Formula & Symmetry & Method & Result & experiment \\
\hline
B3 beryllium sulfide & - & HSE06+D3 & calculated band gap 3.98 eV & band gap 5.5 eV \\
Ti9GeO20 & I-4 & r2SCAN+U & density ρ 4.01 g/cc; energy relative to competing phases 10 meV atom⁻¹ & - \\
Be2AsI & #122 & DFT (r2SCAN) & mean atomic volume 21.0 A^3/atom & - \\
TaNb2C3(001) surface & #139 & DFT (r2SCAN) & adsorption energy of the undissociated H2O molecule with the r²SCAN meta-GGA -0.67 eV & - \\
SiC (silicon carbide) & #62 & DFT (r2SCAN) & mean atomic volume 10.4 A^3/atom & SiC (R3m): volume 10.33 Å³/atom (diffraction) \\
LiMg2NiO4 & #64 & r2SCAN+U & ΔEf -2.27 eV per atom & - \\
L12 NbZn3 & - & DFT (PBEsol) & ΔEf -0.18 eV per atom & - \\
Cd4Te3Se & P63mc & DFT (r2SCAN) & density ρ 5.64 g/cc; energy relative to competing phases 9 meV atom⁻¹; E_coh per atom 2.31 eV per atom & - \\
GdBi17Te17Se18S & P1 & r2SCAN+rVV10 & G 12 GPa; Young's modulus of elasticity 31 GPa & - \\
TbSnGe & #63 & DFT (r2SCAN) & mean atomic volume 23.9 A^3/atom & - \\
K2Cd3Te4(02-21) surface & #164 & r2SCAN+rVV10 & surface energy 0.29 J m-2 & - \\
GaZr2TaO8 & I-4 & DFT (r2SCAN) & mean atomic volume 10.8 A^3/atom & - \\
delafossite copper indium oxide & - & DFT (r2SCAN) & ΔEf -1.33 eV per atom & - \\
Sb3NF6 & R3 & r2SCAN+rVV10 & mean atomic volume 18.4 A^3/atom & - \\
Pt3Si(110) surface & #62 & DFT (r2SCAN) & surface energy 1.62 J m-2 & - \\
BaSrCuSF3 & P4/nmm & DFT (r2SCAN) & calculated band gap 2.03 eV & - \\
hexagonal tungsten carbide & - & DFT (r2SCAN) & density ρ 15.61 g/cc; energy relative to competing phases -172 meV atom⁻¹; E_coh per atom 7.97 eV per atom; density of states at the Fermi energy 0.14 per eV per atom & density 15.6 g/cm³ (ceramic, hot-pressed), cohesive energy 8.31 eV per atom (hexagonal, atomization energy from thermochemical data at 298 K) \\
CdGe11Te12 & P3m1 & r2SCAN+D4 & density ρ 6.02 g/cc; energy relative to competing phases 35 meV atom⁻¹ & - \\
Al6CrV4SiO24 & #1 & hybrid DFT (HSE06) & calculated band gap 2.78 eV & - \\
CuCrO4 (copper(II) chromate) & #63 & r2SCAN+rVV10 & net magnetic moment μ 0.00 μB/atom & - \\
LaRh6GeAs3 & #187 & DFT (r2SCAN) & bulk modulus B0 189 GPa & - \\
B3AsO6 & #15 & DFT (PBEsol) & net magnetic moment μ 0.00 μB/atom & - \\
SrLa7Cr4Ru4O24 & #6 & DFT (r2SCAN) & G 72 GPa; Young's modulus of elasticity 190 GPa & - \\
CaLa4Si3O13 & P-3 & r2SCAN+rVV10 & G 55 GPa; Young's modulus of elasticity 144 GPa & - \\
CuNbO3 & #12 & DFT (r2SCAN) & density ρ 4.71 g/cc; energy relative to competing phases 49 meV atom⁻¹; E_coh per atom 5.90 eV per atom & - \\
Ac2AlP3 & Pnma & DFT (r2SCAN) & net magnetic moment μ 0.00 μB/atom & - \\
MoRe3C2 & #187 & DFT (r2SCAN) & ΔEf -0.09 eV per atom & - \\
RhPd2Au3Be4 & #38 & DFT (r2SCAN) & bulk modulus B0 177 GPa & - \\
Y2Ir6Be & #225 & DFT (r2SCAN) & ΔEf -0.57 eV per atom & - \\
ScZr2C2N & P-3m1 & DFT (r2SCAN) & mean atomic volume 12.7 A^3/atom & - \\
CuPF6 (copper(I) hexafluorophosphate) & #148 & DFT (r2SCAN) & mean atomic volume 11.7 A^3/atom & - \\
NaLi4Mg4Zn6Al5Te20 & #82 & hybrid DFT (HSE06) & calculated band gap 2.73 eV & - \\